With r²SCAN, we obtain for ZnBi2O6 (P42/mnm) a density of 8.304 g/cm³, a mean distance to the nearest neighbour of 2.092 Å, a lattice constant a of 4.860 Å, a lattice constant c of 9.811 Å and a mean distance from the Zn site to its 6 nearest neighbours of 2.088 Å. As measured, it has a = 4.839, c = 9.742 Å (powder).

With r²SCAN, we obtain for RuTiCN (P63mc) a density of 6.812 g/cm³, a mean distance to the nearest neighbour of 1.989 Å, a lattice constant a of 2.972 Å, a lattice constant c of 11.15 Å and a mean distance from the Ti site to its 6 nearest neighbours of 2.148 Å.

With GGA-PBEsol, we obtain for CrNiF4 (Cmmm) (remark: not the ground state) a density of 4.511 g/cm³, a mean distance to the nearest neighbour of 1.971 Å, a lattice constant a of 6.452 Å, a lattice constant b of 6.475 Å, a lattice constant c of 3.290 Å and a mean distance from the Cr site to its 6 nearest neighbours of 2.011 Å.

Calculations on ZrOTe (F-43m) with r²SCAN yield a density of 6.052 g/cm³, a mean distance to the nearest neighbour of 2.756 Å, a lattice constant a of 6.364 Å and a mean distance from the Te site to its 4 nearest neighbours of 2.756 Å.

Calculations on Ruddlesden–Popper Sr3V2O7 with GGA-PBE yield a density of 5.201 g/cm³, a mean distance to the nearest neighbour of 2.104 Å, a lattice constant a of 3.874 Å, a lattice constant c of 20.29 Å and a mean distance from the V site to its 6 nearest neighbours of 1.941 Å. Measurements on Sr3V2O7 (I4/mmm) find a = 3.839, c = 20.262 Å (single crystal, single-crystal diffraction).

Calculations on GeSiO4 (I-4) with GGA-PBEsol yield a density of 2.962 g/cm³, a mean distance to the nearest neighbour of 1.649 Å, a lattice constant a of 4.983 Å, a lattice constant c of 7.439 Å and a mean distance from the Ge site to its 4 nearest neighbours of 1.745 Å.

Calculations on Ti2CrN3 (P-3m1) with GGA-PBEsol yield a density of 5.849 g/cm³, a mean distance to the nearest neighbour of 2.069 Å, a lattice constant a of 2.970 Å, a lattice constant c of 7.054 Å and a mean distance from the Cr site to its 6 nearest neighbours of 2.043 Å.

With GGA-PBEsol, we obtain for NiAs-type ScTe a density of 5.813 g/cm³, a mean distance to the nearest neighbour of 2.911 Å, a lattice constant a of 4.061 Å, a lattice constant c of 6.901 Å and a mean distance from the Sc site to its 8 nearest neighbours of 3.046 Å. Experiment gives it a density of 5.65 g/cm³ (hexagonal, 298 K) and a = 4.13, c = 6.749 Å (NiAs type).